[DFT-r2SCAN] La₂PtZn₂ [C2/m]: plasma energy = 3.21 eV, root mean square (RMS) electron velocity on the Fermi surface = 3.40 ×10⁵ m/s, product of resistivity and mean free path = 17.7 ×10⁻¹⁶ Ω m², smallest principal plasma frequency = 2.59 eV, ω_p,max = 3.64 eV, ρλ along the most favorable axis = 14.1 ×10⁻¹⁶ Ω m²
[DFT-r2SCAN] CaLaNiPd [Amm2]: plasma energy = 3.79 eV, root mean square (RMS) electron velocity on the Fermi surface = 4.79 ×10⁵ m/s, product of resistivity and mean free path = 17.2 ×10⁻¹⁶ Ω m², smallest principal plasma frequency = 3.40 eV, ω_p,max = 4.09 eV, ρλ along the most favorable axis = 15.5 ×10⁻¹⁶ Ω m²
[DFT-r2SCAN] Ni₃Cu₃In₂ [Pmmm]: plasma energy = 5.08 eV, root mean square (RMS) electron velocity on the Fermi surface = 6.21 ×10⁵ m/s, product of resistivity and mean free path = 12.7 ×10⁻¹⁶ Ω m², smallest principal plasma frequency = 4.08 eV, ω_p,max = 5.86 eV, ρλ along the most favorable axis = 9.79 ×10⁻¹⁶ Ω m²
[DFT-r2SCAN] SrLaAg₂ [Amm2]: plasma energy = 3.51 eV, root mean square (RMS) electron velocity on the Fermi surface = 4.38 ×10⁵ m/s, product of resistivity and mean free path = 18.3 ×10⁻¹⁶ Ω m², smallest principal plasma frequency = 2.75 eV, ω_p,max = 4.15 eV, ρλ along the most favorable axis = 12.8 ×10⁻¹⁶ Ω m²
[DFT-r2SCAN] HfNiGa [P-62m]: plasma energy = 3.04 eV, root mean square (RMS) electron velocity on the Fermi surface = 4.70 ×10⁵ m/s, product of resistivity and mean free path = 25.3 ×10⁻¹⁶ Ω m², smallest principal plasma frequency = 0.78 eV, ω_p,max = 5.15 eV, ρλ along the most favorable axis = 8.85 ×10⁻¹⁶ Ω m²
[DFT-r2SCAN] Mg₆IrPt₅ [Cmmm]: plasma energy = 6.23 eV, root mean square (RMS) electron velocity on the Fermi surface = 9.58 ×10⁵ m/s, product of resistivity and mean free path = 12.8 ×10⁻¹⁶ Ω m², smallest principal plasma frequency = 6.13 eV, ω_p,max = 6.31 eV, ρλ along the most favorable axis = 11.5 ×10⁻¹⁶ Ω m²
[DFT-r2SCAN] La₂PdCu₅ [Cmcm]: plasma energy = 3.47 eV, root mean square (RMS) electron velocity on the Fermi surface = 4.07 ×10⁵ m/s, product of resistivity and mean free path = 17.7 ×10⁻¹⁶ Ω m², smallest principal plasma frequency = 2.44 eV, ω_p,max = 3.94 eV, ρλ along the most favorable axis = 14.3 ×10⁻¹⁶ Ω m²
[r2SCAN+rVV10] TaS2 [R-3m]: plasma energy = 4.69 eV, root mean square (RMS) electron velocity on the Fermi surface = 5.99 ×10⁵ m/s, product of resistivity and mean free path = 13.9 ×10⁻¹⁶ Ω m², smallest principal plasma frequency = 1.34 eV, ω_p,max = 5.67 eV, ρλ along the most favorable axis = 9.55 ×10⁻¹⁶ Ω m² [observed: TaS2 (P63/mmc): plasma energy 2.98 eV (roughly, in the basal plane, from the integrated optical conductivity, on a single crystal)]
[r2SCAN+rVV10] YAuTe₂ [Amm2]: plasma energy = 4.90 eV, root mean square (RMS) electron velocity on the Fermi surface = 11.9 ×10⁵ m/s, product of resistivity and mean free path = 24.5 ×10⁻¹⁶ Ω m², smallest principal plasma frequency = 0.33 eV, ω_p,max = 6.10 eV, ρλ along the most favorable axis = 15.6 ×10⁻¹⁶ Ω m²
[DFT-r2SCAN] Sc5Pd4Pt [P4/mmm]: plasma energy = 6.12 eV, root mean square (RMS) electron velocity on the Fermi surface = 6.60 ×10⁵ m/s, product of resistivity and mean free path = 9.04 ×10⁻¹⁶ Ω m², smallest principal plasma frequency = 5.86 eV, ω_p,max = 6.25 eV, ρλ along the most favorable axis = 8.48 ×10⁻¹⁶ Ω m²
[DFT-r2SCAN] Tl₄CaCdO₈ [R3m]: plasma energy = 0.68 eV, root mean square (RMS) electron velocity on the Fermi surface = 2.35 ×10⁵ m/s, product of resistivity and mean free path = 454 ×10⁻¹⁶ Ω m², smallest principal plasma frequency = 0.66 eV, ω_p,max = 0.72 eV, ρλ along the most favorable axis = 350 ×10⁻¹⁶ Ω m²
[DFT-r2SCAN] Y2Ni3RhAs4 [P-4m2]: plasma energy = 3.48 eV, root mean square (RMS) electron velocity on the Fermi surface = 4.18 ×10⁵ m/s, product of resistivity and mean free path = 19.1 ×10⁻¹⁶ Ω m², smallest principal plasma frequency = 2.79 eV, ω_p,max = 3.78 eV, ρλ along the most favorable axis = 15.2 ×10⁻¹⁶ Ω m²
[DFT-r2SCAN] La₆Si₂Bi [Immm]: plasma energy = 1.62 eV, root mean square (RMS) electron velocity on the Fermi surface = 2.15 ×10⁵ m/s, product of resistivity and mean free path = 43.3 ×10⁻¹⁶ Ω m², smallest principal plasma frequency = 1.55 eV, ω_p,max = 1.68 eV, ρλ along the most favorable axis = 40.4 ×10⁻¹⁶ Ω m²
[DFT-r2SCAN] Cu₂NiS₃ [Imm2]: plasma energy = 2.90 eV, root mean square (RMS) electron velocity on the Fermi surface = 2.80 ×10⁵ m/s, product of resistivity and mean free path = 17.9 ×10⁻¹⁶ Ω m², smallest principal plasma frequency = 2.44 eV, ω_p,max = 3.12 eV, ρλ along the most favorable axis = 16.6 ×10⁻¹⁶ Ω m²
[DFT-r2SCAN] Ca₄PdAg₃ [Pmm2]: plasma energy = 4.34 eV, root mean square (RMS) electron velocity on the Fermi surface = 6.57 ×10⁵ m/s, product of resistivity and mean free path = 18.1 ×10⁻¹⁶ Ω m², smallest principal plasma frequency = 3.56 eV, ω_p,max = 5.30 eV, ρλ along the most favorable axis = 12.6 ×10⁻¹⁶ Ω m²
[DFT-r2SCAN] Hf₃GeP₂ [Immm]: plasma energy = 5.30 eV, root mean square (RMS) electron velocity on the Fermi surface = 7.51 ×10⁵ m/s, product of resistivity and mean free path = 13.7 ×10⁻¹⁶ Ω m², smallest principal plasma frequency = 4.67 eV, ω_p,max = 5.89 eV, ρλ along the most favorable axis = 11.8 ×10⁻¹⁶ Ω m²
[DFT-r2SCAN] VRh₄Pt₂ [C2/m]: plasma energy = 4.03 eV, root mean square (RMS) electron velocity on the Fermi surface = 3.18 ×10⁵ m/s, product of resistivity and mean free path = 10.7 ×10⁻¹⁶ Ω m², smallest principal plasma frequency = 3.53 eV, ω_p,max = 4.34 eV, ρλ along the most favorable axis = 9.35 ×10⁻¹⁶ Ω m²
[DFT-r2SCAN] Nb₅Sn [Cmmm]: plasma energy = 3.79 eV, root mean square (RMS) electron velocity on the Fermi surface = 3.45 ×10⁵ m/s, product of resistivity and mean free path = 13.3 ×10⁻¹⁶ Ω m², smallest principal plasma frequency = 3.30 eV, ω_p,max = 4.49 eV, ρλ along the most favorable axis = 9.88 ×10⁻¹⁶ Ω m²
[DFT-r2SCAN] Pt5CuZn6 [Cmmm]: plasma energy = 6.61 eV, root mean square (RMS) electron velocity on the Fermi surface = 10.2 ×10⁵ m/s, product of resistivity and mean free path = 12.2 ×10⁻¹⁶ Ω m², smallest principal plasma frequency = 5.80 eV, ω_p,max = 7.88 eV, ρλ along the most favorable axis = 9.04 ×10⁻¹⁶ Ω m²
[DFT-r2SCAN] Sr₃Pd₂Zn₃ [Cmcm]: plasma energy = 3.07 eV, root mean square (RMS) electron velocity on the Fermi surface = 4.24 ×10⁵ m/s, product of resistivity and mean free path = 24.7 ×10⁻¹⁶ Ω m², smallest principal plasma frequency = 2.33 eV, ω_p,max = 3.71 eV, ρλ along the most favorable axis = 18.0 ×10⁻¹⁶ Ω m²
[DFT-r2SCAN] HfZn₂Al₃ [Cmmm]: plasma energy = 4.91 eV, root mean square (RMS) electron velocity on the Fermi surface = 7.78 ×10⁵ m/s, product of resistivity and mean free path = 17.7 ×10⁻¹⁶ Ω m², smallest principal plasma frequency = 4.48 eV, ω_p,max = 5.56 eV, ρλ along the most favorable axis = 15.2 ×10⁻¹⁶ Ω m²
[DFT-r2SCAN] ScAu₃ [Pmmn]: plasma energy = 4.74 eV, root mean square (RMS) electron velocity on the Fermi surface = 6.46 ×10⁵ m/s, product of resistivity and mean free path = 15.2 ×10⁻¹⁶ Ω m², smallest principal plasma frequency = 3.94 eV, ω_p,max = 5.24 eV, ρλ along the most favorable axis = 12.7 ×10⁻¹⁶ Ω m²
[DFT-r2SCAN] Ba2MgSn [Fm-3m]: plasma energy = 1.92 eV, root mean square (RMS) electron velocity on the Fermi surface = 5.90 ×10⁵ m/s, product of resistivity and mean free path = 86.0 ×10⁻¹⁶ Ω m²
[DFT-r2SCAN] famatinite (Cu₃SbS₄): plasma energy = 1.00 eV, root mean square (RMS) electron velocity on the Fermi surface = 2.42 ×10⁵ m/s, product of resistivity and mean free path = 124 ×10⁻¹⁶ Ω m², smallest principal plasma frequency = 0.89 eV, ω_p,max = 1.06 eV, ρλ along the most favorable axis = 116 ×10⁻¹⁶ Ω m²
[DFT-r2SCAN] Sr₃Zn₂In [Cmmm]: plasma energy = 4.49 eV, root mean square (RMS) electron velocity on the Fermi surface = 6.01 ×10⁵ m/s, product of resistivity and mean free path = 16.0 ×10⁻¹⁶ Ω m², smallest principal plasma frequency = 4.22 eV, ω_p,max = 4.89 eV, ρλ along the most favorable axis = 13.7 ×10⁻¹⁶ Ω m²
[DFT-r2SCAN] HfTi₂Ir [Immm]: plasma energy = 3.84 eV, root mean square (RMS) electron velocity on the Fermi surface = 3.70 ×10⁵ m/s, product of resistivity and mean free path = 13.4 ×10⁻¹⁶ Ω m², smallest principal plasma frequency = 2.63 eV, ω_p,max = 5.02 eV, ρλ along the most favorable axis = 7.68 ×10⁻¹⁶ Ω m²
[DFT-r2SCAN] Mg2In [Immm]: plasma energy = 7.66 eV, root mean square (RMS) electron velocity on the Fermi surface = 12.8 ×10⁵ m/s, product of resistivity and mean free path = 11.5 ×10⁻¹⁶ Ω m², smallest principal plasma frequency = 7.54 eV, ω_p,max = 7.77 eV, ρλ along the most favorable axis = 11.1 ×10⁻¹⁶ Ω m²
[DFT-r2SCAN] VZn₆ [Fm3̄m]: plasma energy = 4.70 eV, root mean square (RMS) electron velocity on the Fermi surface = 5.28 ×10⁵ m/s, product of resistivity and mean free path = 14.0 ×10⁻¹⁶ Ω m², transport spin polarization = -48 %
[DFT-r2SCAN] Sc₄PdGa [Cm]: plasma energy = 2.24 eV, root mean square (RMS) electron velocity on the Fermi surface = 2.33 ×10⁵ m/s, product of resistivity and mean free path = 26.6 ×10⁻¹⁶ Ω m², smallest principal plasma frequency = 1.12 eV, ω_p,max = 3.36 eV, ρλ along the most favorable axis = 13.6 ×10⁻¹⁶ Ω m²
[DFT-r2SCAN] Sc6Ga2CO [P4/mmm]: plasma energy = 2.73 eV, root mean square (RMS) electron velocity on the Fermi surface = 3.05 ×10⁵ m/s, product of resistivity and mean free path = 20.8 ×10⁻¹⁶ Ω m², smallest principal plasma frequency = 2.61 eV, ω_p,max = 2.79 eV, ρλ along the most favorable axis = 19.9 ×10⁻¹⁶ Ω m²
[DFT-r2SCAN] Zr6ZnAl [P4/mmm]: plasma energy = 3.39 eV, root mean square (RMS) electron velocity on the Fermi surface = 3.13 ×10⁵ m/s, product of resistivity and mean free path = 14.5 ×10⁻¹⁶ Ω m², smallest principal plasma frequency = 3.34 eV, ω_p,max = 3.48 eV, ρλ along the most favorable axis = 13.9 ×10⁻¹⁶ Ω m²
[DFT-r2SCAN] Rh₃S₈ [R3̄]: plasma energy = 2.13 eV, root mean square (RMS) electron velocity on the Fermi surface = 2.63 ×10⁵ m/s, product of resistivity and mean free path = 32.4 ×10⁻¹⁶ Ω m², smallest principal plasma frequency = 1.27 eV, ω_p,max = 2.45 eV, ρλ along the most favorable axis = 25.5 ×10⁻¹⁶ Ω m²